Computed values

Within r²SCAN+rVV10, Be2 F6 Li1 Na1 [C2/c] is found to have a volume of 9.6 Å³/atom.

Experimentally, Be1 Na1 Sb1 (P63/mmc) has a volume of 23.10 Å³/atom (diffraction). Within DFT (r2SCAN), Be1 Na1 Sb1 [P6̄m2] is found to have a volume of 23.7 Å³/atom.

Measurements on RbClO4 (Pnma) find a volume of 16.82 Å³/atom (diffraction). Within r²SCAN+rVV10, barite-type RbClO₄ is found to have a volume of 15.9 Å³/atom.

Within DFT (r2SCAN), YAlF6 [Fm-3m] is found to have a bulk modulus B_0 of 100 GPa.

Ba2 In7 Rh9 [P6/mmm] was studied in DFT (r2SCAN), where its volume equals 20.6 Å³/atom.

Within DFT (PBE), K1 Li1 Mo1 O4 [P6₃] is found to have a net magnetic moment μ of 0.00 μB per atom.

Within G0W0 with the Bethe-Salpeter equation (from r²SCAN), benitoite-type BaTiSi₃O₉ is found to have a theoretical optical bandgap at the G0W0/BSE level of 4.51 eV, an energy of the lowest-lying direct excitonic state at the G₀W₀+BSE level of 4.54 eV and a theoretical binding energy of the exciton associated with the optical gap of 1.65 eV.

Within DFT (r2SCAN), RbAg2F5 [Cmmm] is found to have a highest magnetic moment on any atom of 0.40 Bohr magnetons, a saturation magnetisation μ_0M_s of 0.00 T and a FM stabilisation energy against the most favourable competing order of -54 meV per magnetic atom.

Br6 In2 Rb1 [P4̄] was studied in r²SCAN+rVV10, where its volume equals 36.6 Å³/atom.

Ni₂CoGa Heusler alloy was studied in DFT (r2SCAN), where its highest magnetic moment on any atom equals 2.00 Bohr magnetons, its saturation magnetisation μ_0M_s equals 0.00 T, its magnitude of the spin polarisation P at the Fermi energy equals 0.0 % and its FM stabilisation energy against the most favourable competing order equals -5 meV per magnetic atom.

When Ni2MnSb (Fm-3m) is measured, the saturation moment per atom is 0.8175 μB (low-temperature magnetization). Within r²SCAN+rVV10, L21 Ni₂MnSb is found to have a highest magnetic moment on any atom of 3.84 Bohr magnetons, a saturation magnetisation μ_0M_s of 0.93 T, a magnitude of the spin polarisation P at the Fermi energy of 20 % and a FM stabilisation energy against the most favourable competing order of 30 meV per magnetic atom.

Within hybrid DFT (HSE06), Cu1 Lu1 O1 Se1 [P4/nmm] is found to have a theoretical E_g^dir of 2.15 eV, a ρ of 8.64 g/cm^3 and a decomposition energy ΔE_d (compound minus competing phases) of -4 meV atom⁻¹.

Within DFT (PBE), I2 Ir1 La2 [R3̄m] is found to have a ρ of 6.31 g/cm^3, a decomposition energy ΔE_d (compound minus competing phases) of 31 meV atom⁻¹, a cohesive energy (E_coh) of 4.87 eV per atom and a DOS(E_F) of 0.66 per eV per atom.

TmNi2Sn [Fm-3m] was studied in DFT (PBE), where its volume equals 16.6 Å³/atom.

Within DFT (r2SCAN), F1 Li1 Mn1 O4 S1 [P1̄] is found to have a ρ of 3.10 g/cm^3, a decomposition energy ΔE_d (compound minus competing phases) of 9 meV atom⁻¹ and a cohesive energy (E_coh) of 4.58 eV per atom.

Eu2 O2 S1 [P3̄m1] (U: 5, valence: 3) was studied in r²SCAN+U, with Eu³⁺ and U = 5 eV, where its highest filled 4f level in r2SCAN+U equals -4.6 eV and its r2SCAN+U energy of the lowest unoccupied 4f state equals 1.2 eV.